Calculated properties

HSE run on Zn2AsN3 (Imm2) finished: calculated energy band gap = 1.7 eV
r²SCAN run on KGe3N3 (C2/m) finished: theoretical density = 4.25 g/cm^3, energy of cohesion = 3.90 eV per atom
r²SCAN+rVV10 run on TiCu3P2 (P21/m) finished: E_form = -0.4 eV per atom
r²SCAN run on LaPd6Si3 (P21/m) finished: volume = 16 A^3/atom
r²SCAN+rVV10 run on NiTi2Te5 (P-3m1) finished: calculated energy band gap = 0.0 eV
r²SCAN+U run on Sr2LuMn2FeO9 (P21/c) finished: maximum on-site magnetic moment = 3.88 μB, saturation magnetic polarisation Js = 0.77 T, ferromagnetic stabilization energy relative to the lowest competing magnetic order = 2 meV per magnetic atom
r²SCAN run on La4CoC3 (Pm-3m) finished: volume = 21 A^3/atom
r²SCAN run on NaAg2Cu2Fe5Se10 (I-4) finished: theoretical density = 5.14 g/cm^3, energy above the convex hull of competing phases = 35 meV atom⁻¹, energy of cohesion = 3.57 eV per atom
r²SCAN+U+rVV10 run on FeSb2O4 (P42/mbc) finished: maximum on-site magnetic moment = 3.46 μB, saturation magnetic polarisation Js = 0.00 T, ferromagnetic stabilization energy relative to the lowest competing magnetic order = -18 meV per magnetic atom [observed: ordered moment 3.8 μB (for Fe, roughly, at 4.2 K, by neutron diffraction, on a powder)]
r²SCAN run on V5Rh3(110) surface (P-4m2) finished: specific surface energy = 2.7 J m-2
r²SCAN run on Fe2TiSi (Pnma) finished: theoretical density = 5.90 g/cm^3, energy above the convex hull of competing phases = 229 meV atom⁻¹, energy of cohesion = 4.97 eV per atom, density of states at the Fermi level = 0.58 per eV per atom
r²SCAN run on LaBeSi2 (P-3m1) finished: theoretical density = 4.32 g/cm^3, energy above the convex hull of competing phases = 191 meV atom⁻¹, energy of cohesion = 4.63 eV per atom, density of states at the Fermi level = 0.32 per eV per atom